DFT results

B2 CoZr in Pm-3m by LDA (remark: not the ground state) -> magnetic moment 0.0 μB/atom
Fe₂Pd₄CuPt in Cmmm by HSE06 -> magnetic moment 1.0 μB/atom
GdAgO in P4/nmm by LDA -> magnetic moment 2.3 μB/atom
Mg₂MnI₆ in C2/m, on the lattice of Mg2CaI6 by LDA -> magnetic moment 0.6 μB/atom
Ta2Ti2CN3 in P3m1 by HSE06 -> magnetic moment 0.2 μB/atom
MnFe2Si in Fm-3m by MS2 -> magnetic moment 0.8 μB/atom; vs measured: saturation moment per atom = 0.6 μB (L2_1, 5 K, bulk, prepared at 900 C)
GdCuMnGe₂ in I4̄m2, -3.6% biaxial strain in the (100) plane, other dimensions held by PBEsol+U -> magnetic moment 2.0 μB/atom
SmBi₂O₄Cl in P4/mmm by PBEsol -> magnetic moment 0.6 μB/atom
PdNiCuSi in I-4m2, on the lattice of PdNiCuGa by r²SCAN -> magnetic moment 0.0 μB/atom
Co6N in P-31m by r²SCAN-L -> magnetic moment 1.4 μB/atom
NbVCl₆ in I4/mmm by r²SCAN (remark: not the ground state) -> magnetic moment 0.0 μB/atom
FeAu3 in Pmmn by r²SCAN -> magnetic moment 0.9 μB/atom; vs measured: FeAu3 (alloy, Fm-3m): saturation moment per atom = 0.725 μB
YCo₂Zn in R3m by HSE06 -> magnetic moment 0.8 μB/atom
NdFeSi₃ in I4mm by PBEsol+SOC -> magnetic moment 0.6 μB/atom
MoNi3 in I4/mmm, on the lattice of MoPt3 by r²SCAN -> magnetic moment 0.1 μB/atom
GdCuOSe in P4/nmm, +2.25% uniaxial strain along [100], other dimensions held by r²SCAN -> magnetic moment 1.8 μB/atom
NbMnIrNi in Pmmm by LDA -> magnetic moment 0.5 μB/atom
TiCrSe₂ in P3̄1m by LDA (remark: doubtful) -> magnetic moment 0.5 μB/atom
FeAu₅ in Cmmm by r²SCAN+rVV10 -> magnetic moment 0.6 μB/atom
VGeO₄ in I4̄, -1% uniaxial strain along [001] by HISS -> magnetic moment 0.2 μB/atom
vanadium diselenide (VSe₂) in R3m by PBEsol+SOC -> magnetic moment 0.3 μB/atom
CuPtF₆ in R3̄ by r²SCAN -> magnetic moment 0.1 μB/atom
Ni₅PtRh₂ in I4/mmm by PBEsol -> magnetic moment 0.5 μB/atom
Fe₂Co₄AlGaC₂ in I4/mmm by PBEsol -> magnetic moment 0.2 μB/atom